| compound | symmetry | case | method | remark | result | lab value |
|---|---|---|---|---|---|---|
| sodium yttrium oxide | P6_3/mmc, hexagonal | uniaxially strained by -1% along [11-20] | BLYP | - | computed smallest direct gap 4.023 eV | - |
| Ga2AlN3 | P31m, trigonal | - | DFT-r2SCAN | - | V/N 11 Å³ per atom | - |
| Sr2FeTaO6 | Fm-3m, cubic | - | DFT-HSE06 | not the ground state | V/N 13 Å³ per atom | Sr2FeTaO6 (P21/c): volume = 12.57 Å³/atom (diffraction) |
| monoclinic barium bismuthate | C2/m, monoclinic | ε_biax = +1% in the (001) plane | DFT-HSE06 | - | computed band-gap energy 0.7 eV | - |
| ZrPdGa | P-6m2, hexagonal | - | DFT-PBEsol | - | B0 142 GPa | - |
| RhSn2 | I4/mcm, tetragonal | - | DFT-PBEsol | - | V/N 19 Å³ per atom | volume = 19.25 Å³/atom (diffraction) |
| LaLu3N2Se2F2 | Cm, monoclinic | ε_biax = +0.5% in the (010) plane | DFT-PBEsol | - | static dielectric constant 15 | - |
| GaIn6Sb2As5 | R3m, rhombohedral | - | DFT-PBEsol | - | heat of formation -0.1 eV/atom | - |